{"compound": "SrIrO4", "space_group": "C2/c", "method": "HSE", "theoretical least direct gap [eV]": 1.92}
{"compound": "SrBiVO5", "space_group": "P-1", "method": "HSE", "theoretical least direct gap [eV]": 4.19, "theoretical band gap with spin-orbit coupling [eV]": 3.91}
{"compound": "CaAu2S2", "space_group": "I41/amd", "method": "HSE", "theoretical least direct gap [eV]": 2.19, "density [g/cm³]": 7.28, "energy above competing phases [meV/atom]": 93}
{"compound": "SrSn3O4", "space_group": "P-62c", "method": "HSE", "theoretical least direct gap [eV]": 2.39, "theoretical band gap with spin-orbit coupling [eV]": 2.39, "density [g/cm³]": 5.78, "energy above competing phases [meV/atom]": 81}
{"compound": "NaNdBr4", "space_group": "P2/c", "method": "HSE", "remark": "4f levels left out", "theoretical least direct gap [eV]": 4.92}
{"compound": "In2TeO6", "space_group": "P321", "method": "HSE", "theoretical least direct gap [eV]": 3.09}
{"compound": "Bi14WO24", "space_group": "P1", "method": "HSE", "theoretical least direct gap [eV]": 4.05, "density [g/cm³]": 8.49, "energy above competing phases [meV/atom]": -1}
{"compound": "NiMn2Ti3(PO4)6", "space_group": "R3", "method": "r2SCAN+U", "theoretical least direct gap [eV]": 2.53}
{"compound": "YIn3S6", "space_group": "P21/m", "method": "HSE", "theoretical least direct gap [eV]": 2.26}
{"compound": "Ca2Zr3O8", "space_group": "C2/m", "method": "HSE", "theoretical least direct gap [eV]": 5.51, "theoretical band gap with spin-orbit coupling [eV]": 5.40}
{"compound": "ilmenite-type NaNbO3", "space_group": "R-3", "method": "r²SCAN", "theoretical least direct gap [eV]": 4.57, "measured": "NaNbO3 (Pbcm): smallest direct gap = 4.45 eV (295 K, spectroscopic ellipsometry)"}
{"compound": "B20 OsSi", "method": "HSE", "theoretical least direct gap [eV]": 1.19, "measured": "band gap = 0.34 eV (cubic)"}